DFT results

Formula	Symmetry	System	Theory	Remark	Highest phonon wavenumber at q = 0 (without LO–TO splitting) [cm-1]	lab value
Pb2VO4	I4/mmm	-	DFT-r2SCAN	without LO-TO splitting	526	-
Hg$_{3}$NBr$_{3}$	Pm	-	PET-OMat-S (machine-learned potential)	without LO-TO splitting	506	-
ScRhAu$_{2}$	I4/mmm	-	PET-OMat-S (machine-learned potential)	without LO-TO splitting	217	-
HfVCS	P-6m2	-	DFT-PBEsol	without LO-TO splitting	637	-
Nb$_{2}$Mn	I4/mmm	-	DFT-r2SCAN	without LO-TO splitting	269	-
Sc$_{2}$ZrGaC	P4/mmm	-	HISS	without LO-TO splitting	605	-
SrCu2SiSe2Te2	C2	on the lattice of BaCu2SiSe2Te2	DFT-HSE06	without LO-TO splitting	406	-
Na$_{2}$CaGeCl$_{6}$	R3	(0001) biaxial strain, ε$_{∥}$ = -2.25%, ε$_{⊥}$ = 0	DFT-r2SCAN	without LO-TO splitting	252	-
SnSTe	F-43m	-	PET-OMat-S (machine-learned potential)	without LO-TO splitting	286	-
Ni2B	I4/mcm	-1% biaxial strain in the (001) plane	DFT-HSE06	without LO-TO splitting	475	-
Cr$_{5}$Ta	P6/mmm	-	DFT-r2SCAN	without LO-TO splitting	404	-
Hf$_{4}$CuN$_{2}$S	P-6m2	-	DFT-PBEsol	without LO-TO splitting	524	-
BaB$_{2}$GeO$_{6}$	R-3	-	DFT-r2SCAN	without LO-TO splitting	1240	-
InBAl$_{6}$N$_{8}$	P3m1	-	PET-MAD-S 1.6 (machine-learned potential)	without LO-TO splitting	1138	-
Hf$_{4}$GaP	I422	-	SevenNet-0 (machine-learned potential)	without LO-TO splitting	287	-
Mg$_{2}$ScPd$_{2}$	C2/m	[001] axis strained uniaxially by -0.8%	PET-OMAD-S (machine-learned potential)	without LO-TO splitting	279	-
TlAlF$_{4}$	P4/mmm	-	BEEF-vdW	without LO-TO splitting	603	-
Pt2Ge2TeS	P21	-	PET-OMAD-S (machine-learned potential)	without LO-TO splitting	294	-
In$_{4}$P$_{3}$Bi	P-43m	-	GFN1-xTB (tight binding)	without LO-TO splitting	295	-
alpha-V$_{2}$O$_{5}$	Pmmn	[010] axis strained by +4.5%, remaining dimensions unchanged	DFT-HSE06	doubtful: it relaxed to a cell whose proportions differ from the given one's by over 8%; without LO-TO splitting	1133	unstrained V2O5 (layered V2O5 (PDF 41-1426), Pmmn): highest zone-centre phonon = 996 cm⁻¹ (powder, operando Raman spectroscopy)
La$_{2}$AgCuSi$_{2}$	P-6m2	-	DFT-HSE06	without LO-TO splitting	290	-
NaSrAlH$_{6}$	F-43m	-	DFT-r2SCAN	without LO-TO splitting	1585	-
beta-Si$_{3}$N$_{4}$	-	-	PET-OMAD-S (machine-learned potential)	without LO-TO splitting	1027	highest zone-centre phonon = 1047 cm⁻¹ (Raman)
ZrGeTe	P4/nmm	-	DFT-HSE06	without LO-TO splitting	245	-